Relaxed structures from a DFT study of Na on Y's site in Y3Al5O12 (Ia-3d)

They can include metastable forms and reference structures, such as a clean host or a free molecule. Learned potentials proposed many of the starting structures, and made any amorphous part.

A periodic cell (Al20NaO48Y11, charge +2, atomic moments summing to 1.7 μB), relaxed in r2SCAN with forces of up to 0.30 eV/Å left:
80
Lattice="6.0052 6.0052 -6.0052 6.0052 6.0052 6.0052 6.0052 -6.0052 -6.0052" pbc="T T T"
O 11.595 0.57 -10.251
Al 8.988 -2.993 -8.962
Al 10.505 -0.063 -9.017
Al 9.028 2.97 -9.017
O 13.205 2.584 -8.645
O 9.398 1.184 -8.416
Al 11.986 3.029 -7.498
O 8.432 3.354 -7.245
O 7.8 -0.401 -6.647
O 11.444 1.761 -6.395
O 6.591 -4.223 -6.332
O 12.585 4.223 -6.343
Y 9.025 1.475 -6.06
Y 14.958 4.511 -6.062
Al 9.02 -1.508 -6.022
Al 9.038 4.435 -5.993
Al 12.003 5.999 -5.986
Al 17.948 5.958 -5.99
O 6.686 1.754 -5.71
O 7.698 5.517 -5.518
O 10.243 -0.378 -5.433
O 13.787 6.382 -5.398
Al 5.306 2.439 -4.896
O 8.386 -2.596 -4.809
O 14.432 2.654 -4.786
O 9.655 3.302 -4.781
Y 6.026 -2.974 -4.473
Y 12.051 2.972 -4.503
O 6.331 -0.588 -4.237
O 12.373 0.589 -4.202
O 11.608 5.402 -4.217
O 9.351 7.272 -3.703
O 8.601 1.217 -3.615
O 15.355 4.761 -3.594
O 13.242 8.398 -3.395
O 4.837 2.396 -3.255
O 8.133 4.406 -3.075
Al 10.477 6.13 -3.09
Al 8.978 -2.989 -3.029
Y 10.518 -0.059 -3.023
Al 7.484 -0.022 -3.018
Al 9.178 2.808 -2.998
Y 13.508 5.985 -3.02
Y 4.5 -0.043 -2.891
Na 7.429 6.426 -2.801
O 4.757 -2.386 -2.623
O 10.852 2.337 -2.61
O 13.217 3.597 -2.612
O 8.659 -1.184 -2.421
O 2.635 1.213 -2.386
O 9.376 4.766 -2.396
O 6.387 0.58 -1.77
O 5.605 5.296 -1.781
O 11.594 6.592 -1.816
Y 6.036 2.953 -1.482
Al 12.02 3.004 -1.464
Y 12.083 9.04 -1.546
O 8.433 2.627 -1.252
O 9.562 8.63 -1.27
O 3.627 3.354 -1.202
O 4.19 -0.375 -0.567
O 10.217 0.347 -0.601
O 7.811 6.316 -0.5
O 11.325 4.26 -0.392
Al 12.059 5.987 -0.057
Al 8.924 7.547 -0.057
Y 2.962 1.505 0.038
Al 9.01 1.486 0.004
Al 6.036 5.995 0.013
Y 8.963 4.491 0.067
O 5.406 1.79 0.341
O 6.623 4.19 0.361
O 11.253 10.054 0.352
O 10.358 6.763 0.665
O 9.621 2.616 1.212
Al 6.003 2.987 1.49
O 8.653 4.808 2.362
O 4.808 3.617 2.624
Al 7.516 6.015 3.003
O 6.396 5.38 4.24

A periodic cell (Al20NaO48Y11, net moment 2 μB), relaxed in HSE06:
80
Lattice="6.0052 6.0052 -6.0052 6.0052 6.0052 6.0052 6.0052 -6.0052 -6.0052" pbc="T T T"
O 11.626 0.637 -10.237
Al 10.483 0.047 -9.101
O 13.259 2.503 -8.653
O 9.363 1.213 -8.422
Al 12.028 3.001 -7.51
O 8.407 3.354 -7.225
O 7.805 -0.363 -6.61
O 6.607 -4.212 -6.391
O 11.42 1.79 -6.367
O 12.615 4.218 -6.364
Al 9.018 -1.501 -6.02
Al 6.006 -0.005 -5.999
Y 9.007 1.508 -6.008
Al 9.01 4.504 -6.023
Y 15.013 4.507 -5.998
Al 6.029 5.992 -5.975
Al 12.001 5.988 -6.001
O 6.603 1.786 -5.655
O 7.81 5.656 -5.501
O 10.247 -0.367 -5.45
O 13.796 6.375 -5.396
O 8.428 -2.645 -4.814
O 14.403 2.645 -4.794
O 9.614 3.378 -4.803
Y 6.02 -3.042 -4.495
Al 6.001 2.987 -4.504
Y 12.006 3.012 -4.503
O 6.376 -0.594 -4.212
O 12.356 0.616 -4.164
O 11.648 5.379 -4.209
O 9.516 7.267 -3.658
O 8.661 1.209 -3.634
O 15.373 4.803 -3.628
O 4.781 2.38 -3.372
O 7.2 3.508 -3.35
O 13.205 8.407 -3.368
Na 7.495 5.923 -3.064
Al 8.963 -2.911 -2.978
Y 4.505 -0.02 -3.025
Al 7.509 0.024 -3.016
Al 8.983 3.034 -3.017
Al 10.532 5.916 -2.963
Y 13.507 6.01 -2.999
Y 10.509 0.057 -2.945
O 4.792 -2.413 -2.636
O 10.792 2.411 -2.634
O 13.225 3.612 -2.634
O 8.66 -1.16 -2.386
O 2.636 1.214 -2.399
O 9.39 4.777 -2.372
O 6.374 0.606 -1.789
O 11.648 6.595 -1.792
O 5.491 5.354 -1.743
Y 6.056 2.919 -1.517
Al 12.005 3.016 -1.498
Y 12.007 9.005 -1.496
O 8.407 2.618 -1.211
O 3.635 3.395 -1.245
O 9.596 8.646 -1.216
O 4.226 -0.37 -0.625
O 10.223 0.367 -0.592
O 7.755 6.36 -0.507
O 11.417 4.216 -0.354
Y 2.951 1.487 -0.079
Al 9.011 1.504 0.012
Y 8.993 4.516 -0.04
Al 8.986 7.504 -0.005
Al 6.045 6.034 0.088
O 6.583 4.196 0.35
O 5.368 1.762 0.393
O 11.402 10.211 0.374
O 10.216 6.374 0.588
O 9.599 2.65 1.211
Al 5.99 2.994 1.498
O 8.636 4.798 2.408
O 4.764 3.575 2.634
Al 9.001 3.011 2.994
Al 7.503 5.996 3.026
Al 9.013 9.01 2.983
O 6.352 5.379 4.213

A periodic cell (Al20NaO48Y11, charge +1, net moment 3 μB), relaxed in DD-RSH-CAM with forces of up to 0.20 eV/Å left:
80
Lattice="6.0052 6.0052 -6.0052 6.0052 6.0052 6.0052 6.0052 -6.0052 -6.0052" pbc="T T T"
O 11.525 0.667 -10.217
Al 9.014 2.989 -9.006
Al 10.473 -0.061 -8.886
O 13.263 2.637 -8.538
O 9.372 1.2 -8.394
Al 11.877 3.086 -7.421
O 8.433 3.351 -7.227
O 7.787 -0.376 -6.598
O 6.553 -4.199 -6.365
O 11.395 1.793 -6.384
O 12.574 4.235 -6.332
Al 9.002 -1.513 -6.013
Y 8.992 1.484 -6.013
Al 8.985 4.5 -6.005
Y 15.035 4.493 -5.99
O 6.601 1.788 -5.649
O 7.751 5.644 -5.529
O 10.218 -0.378 -5.424
O 13.824 6.364 -5.426
O 8.413 -2.634 -4.775
O 14.432 2.65 -4.801
O 9.57 3.35 -4.792
Y 6.017 -2.872 -4.577
Al 6.02 2.994 -4.499
Y 12.013 2.994 -4.495
O 6.36 -0.606 -4.229
O 12.357 0.607 -4.225
O 11.649 5.453 -4.211
O 8.659 1.128 -3.602
O 15.371 4.789 -3.576
O 9.35 7.237 -3.597
O 4.789 2.418 -3.369
O 7.256 3.463 -3.357
O 13.246 8.407 -3.38
Y 10.518 -0.053 -3.071
Y 4.495 0.046 -2.999
Al 7.493 -0.039 -3.003
Al 8.961 2.868 -3.035
Na 7.526 5.822 -3.038
Y 13.512 5.997 -3.011
Al 10.545 6.133 -3.05
Al 9.14 8.987 -3.021
O 4.801 -2.4 -2.668
O 10.771 2.438 -2.653
O 13.201 3.584 -2.655
O 8.61 -1.279 -2.421
O 2.623 1.204 -2.432
O 9.537 4.756 -2.366
O 6.369 0.567 -1.804
O 5.635 5.372 -1.778
O 11.659 6.638 -1.806
Y 6.011 3.035 -1.514
Al 11.993 3.002 -1.52
Y 12.051 9.007 -1.496
O 8.446 2.649 -1.2
O 3.569 3.346 -1.206
O 9.643 8.643 -1.214
O 4.207 -0.372 -0.581
O 10.245 0.346 -0.576
O 7.807 6.376 -0.529
O 11.393 4.238 -0.413
Al 6.005 0.021 -0.002
Y 2.976 1.481 0.026
Al 9.03 1.495 -0.011
Al 6.032 6.007 -0.043
Al 11.998 6.031 -0.021
Al 9.02 7.511 -0.005
Y 8.942 4.522 0.079
O 5.423 1.795 0.355
O 6.619 4.211 0.373
O 11.447 10.225 0.37
O 10.227 6.371 0.594
O 9.651 2.601 1.225
Al 6.04 2.987 1.483
O 8.65 4.788 2.394
O 4.836 3.591 2.62
Al 7.508 6.007 2.963
Al 8.999 8.998 3.009
O 6.357 5.394 4.145
Al 6.045 5.967 5.879
